{"formula": "SnWO₅", "sg": "Pm", "case": "Ta_{W} (site 1 of 2), 1 in 4", "xc": "DFT (PBEsol)", "net spin moment of the cell [μB]": 0.987, "largest spin moment on one atom [μB]": 0.149}
{"formula": "B2 potassium chloride", "sg": "Pm3̄m", "lab value": "KCl (Fm-3m): volume = 30.94 Å³/atom (diffraction)", "xc": "DFT (PBE)", "volume [Å³ per atom]": 28}